PBE predicts that Na5SrCaP3 (space group I-4m2) has a mass density of 2.144 g/cc, a mean nearest-neighbor separation of 3.030 Å, an a of 4.957 Å, a c of 21.16 Å and an average first-shell bond length around the Na site of 3.261 Å. LDA predicts that GeSnO4 (space group Cmmm) has an atomic volume of 10.8 A^3/atom. MACE-MPA-0 (machine-learned potential) gives Cr2MoO9 (space group Cmmm, orthorhombic) an atomic volume of 14.5 A^3/atom. r2SCAN gives Nd2NiSi3 (space group P-6m2, hexagonal) a DOS near EF (about ±0.2 eV) of 0.735 states/eV per atom, a degree of spin polarisation around EF of 1.62 % and a maximum site-projected spin moment of 2.790 μ_B. PBEsol gives Fe2Ni2Pd3Pt (space group Amm2, orthorhombic) (+2.4% uniaxial strain parallel to [010]) a longest Pd bond length in the first coordination shell of 2.790 Å and a mean lateral strain ε_lat of -0.881 %. PBEsol predicts that CHgSSi (space group P3m1, trigonal) (remark: without LO-TO splitting) has an ω_max(Γ) of 647 cm^-1. PET-OMAD-S (machine-learned potential) gives NiTa2 (space group Fm-3m, cubic) (-1.6% uniaxial strain parallel to [001]) an energy relative to the unstrained structure of 0.918 meV per atom and an applied uniaxial stress (σ > 0 for tension) of -1.063 GPa. PBE predicts that Al2GaP3 (space group P3m1, trigonal) (same cell size and shape as InAl2P3) has a conduction-band effective mass of 0.12 m0. PBEsol gives SrTiO3 (space group Pm-3m) (on the lattice of SrSnO3) a calculated direct gap Eg,dir of 2.031 eV. Experimentally, unstrained SrTiO3 (cubic perovskite, Pm-3m) has a smallest direct gap of 3.77 eV (single crystal, 300 K, spectroscopic ellipsometry). SevenNet-0 (machine-learned potential) gives O6RuSr2Zr (space group I4/m, tetragonal) an atomic volume of 13.5 A^3/atom. HSE06@PBE gives MgO2Zn (space group R3m, rhombohedral) a calculated band-gap energy of 3.46 eV. In the lab, Mg0.5Zn0.5O (alloy) shows a band gap of 4.5 eV (film). HSE06@PBE gives Ge3O8Si (space group C2, monoclinic) (+1% uniaxial strain parallel to [100]) a calculated band-gap energy of 5.48 eV. r²SCAN+SOC gives Tl2LiSbI6 (space group Fm-3m) a calculated band-gap energy of 1.82 eV. PET-MAD-S 1.6 (machine-learned potential) predicts that C5Ge9Si2 (space group Pm, monoclinic) has an atomic volume of 16.4 A^3/atom. PBE predicts that GaInS3 (space group R3c, rhombohedral) (biaxial ε∥ = -0.8%, (0001) plane) has a calculated direct gap Eg,dir of 0.328 eV. As measured, unstrained GaInS3 (P61) has a band gap of 2.73 eV (imaging spectroscopic ellipsometry). PBE gives C2MnNi4Si (space group I4/mcm, tetragonal) an atomic volume of 9.8 A^3/atom. optB88-vdW predicts that PbSe5Sn4 (space group I4/mmm, tetragonal) has an atomic volume of 29.1 A^3/atom. PET-OMat-S (machine-learned potential) gives Al2Cu2Pt (space group R3m, rhombohedral) a shear modulus (VRH average) of 44.71 GPa, a modulus of elasticity (Hill average) of 119.9 GPa, an elastic stiffness constant C11 of 170.6 GPa, an elastic stiffness constant C12 of 97.82 GPa, an elastic stiffness constant C13 of 89.69 GPa and an elastic stiffness constant C33 of 250.3 GPa. PBE predicts that AlF6Ga (space group R-3, rhombohedral) (+2.25% biaxial strain parallel to (0001), zero out-of-plane strain) has an energy relative to the unstrained structure of 1.000 meV per atom and a half-trace of the in-plane stress tensor (compression negative) of 1.396 GPa. GW (G₀W₀@PBE) predicts that C2SiZr (space group P63mc, hexagonal) (biaxial ε∥ = -1%, (0001) plane) has a calculated direct gap Eg,dir of 1.131 eV. rev-vdW-DF2 predicts that rutile tin dioxide (space group P42/mnm, tetragonal) has a calculated band-gap energy of 0.38 eV. In experiments on it, the band gap is 3.64 eV. PBE gives AlB2Fe2 MAB phase a longest Al bond length in the first coordination shell of 2.274 Å. PBEsol predicts that AlGa3O6 (space group Cm) (+1% biaxial strain in the (010) plane) has an energy relative to the unstrained structure of 1.948 meV per atom and a half-trace of the in-plane stress tensor (compression negative) of 3.733 GPa. PET-MAD-S 1.6 (machine-learned potential) predicts that CoNbPdY (space group Amm2, orthorhombic) (at p = 6 GPa) has an atomic volume of 17.1 A^3/atom.